Calculated properties

When NiAl2 in P-3m1 is calculated with rVV10, the D(E) averaged from about 0.2 eV below to about 0.2 eV above EF is 0.424 states/eV per atom and the average vF is 5.731 10⁵ m/s.
We ran DFT-PBE on ZrMg3 in Pm-3m (on the lattice of ZrCd3) and found that its D(E) averaged from about 0.2 eV below to about 0.2 eV above EF is 0.928 states/eV per atom and its average vF is 3.451 10⁵ m/s.
When gold is calculated with DFT-PBE, the D(E) averaged from about 0.2 eV below to about 0.2 eV above EF is 0.292 states/eV per atom, the average vF is 13.27 10⁵ m/s, the Hill shear modulus is 18.48 GPa, the VRH Young's modulus is 53.11 GPa, the elastic stiffness coefficient c11 is 155.1 GPa and the elastic stiffness coefficient c12 is 133.4 GPa. As measured, it has a shear modulus of 27 GPa (approximate value), a Young's modulus of 79 GPa (fcc, 293 K, annealed), a C11 of 192.44 GPa (single crystal, 296.5 K) and a C12 of 162 GPa (fcc).
We ran rSCAN on YInN2 in P4/mmm (remark: doubtful) and found that its D(E) averaged from about 0.2 eV below to about 0.2 eV above EF is 0.009 states/eV per atom.
When tetragonal MnPdPt2 in P4mm is calculated with DFT (LDA), the D(E) averaged from about 0.2 eV below to about 0.2 eV above EF is 1.207 states/eV per atom, the spin polarization near the Fermi level is 7.34 % and the largest atomic spin magnetic moment is 3.871 μB.
We ran SCAN on tetragonal PbHgSSe in P4/mmm and found that its D(E) averaged from about 0.2 eV below to about 0.2 eV above EF is 0.254 states/eV per atom and its average vF is 6.199 10⁵ m/s.
We ran MS2 on a two-dimensional crystal of MoReS4 (εyy = +1%, other strain components zero, y in-plane and ⊥ shortest lattice vector) and found that its D(E) averaged from about 0.2 eV below to about 0.2 eV above EF is 0.552 states/eV per atom.
When Cd4SSeTe2 in Pm is calculated with rev-vdW-DF2, the D(E) averaged from about 0.2 eV below to about 0.2 eV above EF is 0.253 states/eV per atom.
We ran DFT-PBEsol on β-manganese dioxide (uniaxial [110] strain of +2.25%) and found that its D(E) averaged from about 0.2 eV below to about 0.2 eV above EF is 0.255 states/eV per atom, its largest atomic spin magnetic moment is 2.174 μB, its ΔE vs. the undeformed cell is 6.306 meV per atom and its applied uniaxial stress (σ > 0 for tension) is 9.759 GPa. In the lab, unstrained MnO2 (P42/mnm) shows an ordered moment of 2.34 μB (for Mn).
When tetragonal Ti2W2VN5 in I4mm is calculated with LAK, the D(E) averaged from about 0.2 eV below to about 0.2 eV above EF is 0.432 states/eV per atom.
We ran optB88-vdW on orthorhombic TiNbAl6 in Cmmm (uniaxial [100] strain of -1%) and found that its D(E) averaged from about 0.2 eV below to about 0.2 eV above EF is 0.323 states/eV per atom, its ΔE vs. the undeformed cell is 1.307 meV per atom and its applied uniaxial stress (σ > 0 for tension) is -2.770 GPa.
We ran DFT-PBEsol on Co in Im-3m and found that its D(E) averaged from about 0.2 eV below to about 0.2 eV above EF is 1.474 states/eV per atom, its average vF is 3.233 10⁵ m/s, its spin polarization near the Fermi level is -79.92 % and its largest atomic spin magnetic moment is 1.798 μB. In experiments on Co (Im-3m), the ordered moment is 1.7 μB (film, for Co).
When AuMg3 in P-6m2 is calculated with AM05, the D(E) averaged from about 0.2 eV below to about 0.2 eV above EF is 0.345 states/eV per atom and the average vF is 8.664 10⁵ m/s.
We ran DFT-PBE on rhombohedral NbTaCSi in R3m and found that its D(E) averaged from about 0.2 eV below to about 0.2 eV above EF is 0.680 states/eV per atom and its average vF is 4.919 10⁵ m/s.
We ran PW91 on rhombohedral Sn2Si3CGe4 in R3m and found that its D(E) averaged from about 0.2 eV below to about 0.2 eV above EF is 0.094 states/eV per atom.
We ran DFT-r2SCAN on tetragonal Sn2NCl in P-4m2 and found that its D(E) averaged from about 0.2 eV below to about 0.2 eV above EF is 0.244 states/eV per atom and its average vF is 4.188 10⁵ m/s.
We ran WC on WC-type vanadium carbide and found that its D(E) averaged from about 0.2 eV below to about 0.2 eV above EF is 0.866 states/eV per atom, its average vF is 2.539 10⁵ m/s, its spin polarization near the Fermi level is -9.37 % and its largest atomic spin magnetic moment is 0.445 μB.
We ran rSCAN on tetragonal RhNiCu in I4mm (ε_biax = +2% in the (001) plane, all other strains zero) and found that its D(E) averaged from about 0.2 eV below to about 0.2 eV above EF is 0.950 states/eV per atom, its average vF is 3.521 10⁵ m/s, its spin polarization near the Fermi level is -58.33 % and its largest atomic spin magnetic moment is 0.857 μB.
When Cr2Tl in I4/mmm (+3% biaxial strain in the (001) plane) is calculated with DFT (LDA), the D(E) averaged from about 0.2 eV below to about 0.2 eV above EF is 1.010 states/eV per atom and the average vF is 2.778 10⁵ m/s.
When monoclinic HfSiP2Cl2 in Pm (at 0.5 gigapascals) is calculated with rev-vdW-DF2, the D(E) averaged from about 0.2 eV below to about 0.2 eV above EF is 0.184 states/eV per atom.
We ran DFT-PBEsol on tetragonal V2CN in P4/mmm (-2.4% isotropic strain within the (110) plane) and found that its D(E) averaged from about 0.2 eV below to about 0.2 eV above EF is 0.630 states/eV per atom and its average vF is 4.718 10⁵ m/s.
When trigonal Ta2TiC3 in P-3m1 (uniaxial [0001] strain of +1.5%) is calculated with DFT-PBEsol, the D(E) averaged from about 0.2 eV below to about 0.2 eV above EF is 0.316 states/eV per atom, the ΔE vs. the undeformed cell is 3.552 meV per atom and the applied uniaxial stress (σ > 0 for tension) is 6.880 GPa.
We ran DFT-PBEsol on YHg in Pm-3m and found that its D(E) averaged from about 0.2 eV below to about 0.2 eV above EF is 1.028 states/eV per atom and its average vF is 3.691 10⁵ m/s.
We ran DFT-PBEsol on tetragonal Co2PtPd5 in P4/mmm and found that its D(E) averaged from about 0.2 eV below to about 0.2 eV above EF is 1.504 states/eV per atom, its spin polarization near the Fermi level is -59.75 % and its largest atomic spin magnetic moment is 1.996 μB.